{"compound": "Cd3F2Br2Cl2", "space_group": "Fmmm", "system": "+1% uniaxial strain along [001]", "method": "CHGNet 0.3.0 (machine-learned potential)", "strain-induced change in total energy [meV per atom]": 0.376, "uniaxial stress σ (positive in tension) [GPa]": 0.456}
{"compound": "trigonal ordered InP₀.₅As₀.₅", "space_group": "P3m1", "method": "PBEsol+D3(BJ)", "Hill shear modulus [GPa]": 28.87, "E_VRH [GPa]": 75.64, "C11 [GPa]": 108.7, "C12 [GPa]": 50.38, "C13 [GPa]": 38.66}
{"compound": "monoclinic ordered MgSe₀.₄Te₀.₆", "space_group": "C2/m", "method": "PET-OMAD-S (machine-learned potential)", "lowest zone-centre optic mode frequency (negative when imaginary) [cm⁻¹]": 61.19}
{"compound": "hexagonal Sc₆BiSb", "space_group": "P-6m2", "method": "PBE", "N(E) within ~0.2 eV of EF [states/eV per atom]": 1.389}
{"compound": "BaPbFeBiO6", "space_group": "F-43m", "system": "spins alternating (111) planes", "method": "PBEsol", "maximum site-projected spin moment [μB]": 2.476}
{"compound": "tetragonal Li₂MgSn", "space_group": "P4/mmm", "method": "PBEsol", "remark": "doubtful", "average vF [10⁵ m/s]": 9.737}
{"compound": "orthorhombic ordered Hf₀.₅Zr₀.₅Si", "space_group": "Cmmm", "method": "PBEsol", "computed E_gap [eV]": 0.00}
{"compound": "orthorhombic barium chloride", "space_group": "Pnma", "system": "ε_biax = -0.75% in the (100) plane", "method": "HSE06", "computed Eg (direct) [eV]": 6.222}
{"compound": "21R-silicon carbide", "system": "ε_biax = +1.5% in the (11-20) plane", "method": "r2SCAN", "hole effective mass mh* harmonically averaged over directions [mₑ]": 0.629, "experiment": "unstrained SiC (6H, P63mc): hole mass = 1 m_e (single overall value)"}
{"compound": "trigonal Tl₃As₅O₉", "space_group": "P31m", "method": "PBE", "atomic volume [Å³ per atom]": 22.3}
{"compound": "orthorhombic dicesium trisulfide", "space_group": "Cmc2₁", "method": "PET-MAD-S 1.6 (machine-learned potential)", "remark": "without LO-TO splitting", "highest-frequency Γ mode without LO–TO splitting [cm⁻¹]": 452}
{"compound": "L12 Fe₃Ni", "method": "PBEsol", "remark": "doubtful", "compression modulus [GPa]": 60}
{"compound": "fluorite-type Al₂Cu", "system": "+3% biaxial (001) strain at constant perpendicular cell length", "method": "EAM (force field)", "strain-induced change in total energy [meV per atom]": 37.26, "average in-plane stress (tensile positive) [GPa]": 11.24}
{"compound": "orthorhombic ordered Si₀.₁₂₅Ge₀.₈₇₅", "space_group": "Pmm2", "method": "RPBE", "lowest zone-centre optic mode frequency (negative when imaginary) [cm⁻¹]": 72.23}
{"compound": "tetragonal Y₂Pd₂Pb", "space_group": "P4/mbm", "system": "+1% [001] uniaxial strain", "method": "PET-OMat-S (machine-learned potential)", "atomic volume [Å³ per atom]": 22.9, "experiment": "unstrained Y2Pd2Pb (P4/mbm): volume = 21.95 Å³/atom (diffraction)"}
{"compound": "tetragonal PbTiO₂S", "space_group": "P4/mmm", "method": "LDA", "remark": "without LO-TO splitting", "highest-frequency Γ mode without LO–TO splitting [cm⁻¹]": 397}
{"compound": "PbBi2SnO6", "space_group": "R3", "method": "PBE", "atomic volume [Å³ per atom]": 16.8}
{"compound": "Hf3SiO8", "space_group": "I-42m", "method": "SevenNet-0 (machine-learned potential)", "heat of formation [eV/atom]": -3.35}
{"compound": "trigonal ordered Sn₀.₁₂₅Si₀.₈₇₅C", "space_group": "P3m1", "method": "r2SCAN+D3(BJ)", "remark": "without LO-TO splitting", "highest-frequency Γ mode without LO–TO splitting [cm⁻¹]": 966}
{"compound": "hexagonal LaPt₅", "space_group": "P6/mmm", "system": "ε_biax = +1.5% in the (0001) plane", "method": "PBEsol", "computed E_gap [eV]": 0.00, "experiment": "unstrained LaPt5 (CaCu5 type, P6/mmm): band gap = 0 eV (a metal, no gap)"}
{"compound": "monoclinic Ta₃SbO₁₀", "space_group": "Pm", "system": "+2.25% uniaxial deformation along [010], cell otherwise fixed", "method": "PBE", "electron band mass [mₑ]": 0.64}
{"compound": "orthorhombic ordered Hf₀.₂₅Ti₀.₇₅O₂", "space_group": "Pmmm", "system": "-0.8% [010] uniaxial strain", "method": "r2SCAN", "strain-induced change in total energy [meV per atom]": 1.006, "uniaxial stress σ (positive in tension) [GPa]": -3.357}
{"compound": "TaNbTiVO8", "space_group": "Cm", "method": "LDA", "computed E_gap [eV]": 0.00}
{"compound": "rhombohedral Ca₃ZnO₄", "space_group": "R-3m", "method": "rigid-ion Morse (force field)", "compression modulus [GPa]": 128}
{"compound": "cubic ordered VNiSn₀.₂₅Si₀.₇₅", "space_group": "P-43m", "method": "MACE-MPA-0 (machine-learned potential)", "atomic volume [Å³ per atom]": 14.5}
{"compound": "monoclinic ScInYGaN₄", "space_group": "P2/m", "system": "+1.6% [100] uniaxial strain", "method": "GLLB-SC", "hole effective mass mh* harmonically averaged over directions [mₑ]": 0.563}
{"compound": "ZrTiS4", "space_group": "P4/nbm", "method": "PBE", "mass per unit volume [g cm⁻³]": 3.734, "mean distance to the closest neighbouring atom [Å]": 2.397, "unit-cell parameter a [Å]": 6.296, "c lattice constant [Å]": 5.999, "average distance from the S site to its first coordination shell [Å]": 2.339}
{"compound": "Sn3Si7", "space_group": "R3m", "method": "PBEsol", "atomic volume [Å³ per atom]": 24.0}
{"compound": "Bi2InGaO6", "space_group": "P-6m2", "system": "at 1.5 GPa", "method": "PBEsol", "electron band mass [mₑ]": 0.38}
{"compound": "elpasolite cesium sodium yttrium chloride", "method": "r2SCAN", "ν_VRH": 0.258, "polycrystalline longitudinal sound velocity [km/s]": 3.530, "transverse acoustic velocity vT in polycrystalline form [km/s]": 2.018, "θD from elastic constants [K]": 212.7}
{"compound": "tetragonal zinc germanium arsenide", "space_group": "P-4m2", "method": "PBE+rVV10L", "relative total energy (I-42d phase taken as zero) [meV per atom]": 24.76}
{"compound": "tetragonal TiRuNiIr", "space_group": "P4mm", "system": "lattice fixed to that of TiRuNiAl", "method": "LAK", "N(E) within ~0.2 eV of EF [states/eV per atom]": 0.773, "average vF [10⁵ m/s]": 2.708}